First-principles data

tetragonal SrCuSeF (P4/nmm, no. 129); DFT-PBEsol; atomic volume 17.7 Å³ per atom [measured: volume = 18.25 Å³/atom (diffraction)]
beta-tridymite SiO2; DFT-PBEsol; atomic volume 17.1 Å³ per atom [measured: volume = 15.23 Å³/atom (diffraction)]
tetragonal CoNi3CuAl5 (P4mm, no. 99), Ni_Cu^{×}, 40-atom cell, from the pure elements; SevenNet-0 (machine-learned potential); formation enthalpy -0.76 eV
CaMg5As4 (P-3m1), (11-20) surface, 8.6 Å film; DFT-HSE06; theoretical band gap Eg 1.52 eV
BaCuCoF6 (C2), (100) surface, 5.6 Å film; DFT-HSE06; electron affinity χ 4.22 eV
HfSiO4 (I41/amd); DFT-r2SCAN; theoretical Eg^dir 6.406 eV
In2Al2AsSb3 (P3m1), (11-20) surface, 4.4 Å film; DFT (LDA); ionization energy 5.28 eV
rhombohedral LaY2Fe9 (R-3m, no. 166), V_Y^{×}, 36-atom cell; DFT-PBEsol; average displacement of first-nearest-neighbor atoms away from the defect site -0.024 Å; largest host-atom relaxation distance 0.359 Å
cubic Sc6Al2CN (Fm-3m, no. 225), V_Al^{×}, 40-atom cell; DFT-PBEsol; DOS near EF (about ±0.4 eV) 0.584 states/eV per atom
Ti4NbRu5 (P4/mmm), (110) surface, 6.5 Å film; MACE-MPA-0 (machine-learned potential); surface energy σ 2.30 J m-2
Mg2RhAu (Fm-3m), neutral Rh-on-Au antisite, 32-atom cell, from the pure elements; DFT-HSE06 (remark: doubtful: it includes the strain energy of another functional's geometry); formation enthalpy -0.72 eV
trigonal RbGeVCl6 (11-20) (P312, no. 149), 13.0 Å film; DFT-PBEsol; electron affinity χ 4.96 eV
cubic YbB6 (110) (Pm-3m, no. 221), 14.5 Å film; N12-SX (remark: 4f levels left out); theoretical band gap Eg 0.00 eV [measured: bulk YbB6 (cubic hexaboride (CsCl-type arrangement), Pm-3m): band gap = 0.32 eV (single crystal, 30 K, ARPES with K-dosing and non-parabolic dispersion fits)]
rhombohedral Ba3W2O9 (R-3c, no. 167), Sb_W, 1 in 4; DFT-PBEsol; total spin moment per cell 0.984 μ_B; highest spin moment of any atom 0.105 μ_B
monoclinic InGa2Te3 (C2/m, no. 12), 2D sheet, 2 layers; OFR2; electron affinity χ 3.66 eV
tetragonal La2ZnIn (110) (P4/mmm, no. 123), 13.3 Å film; r2SCAN+SOC; WF 3.14 eV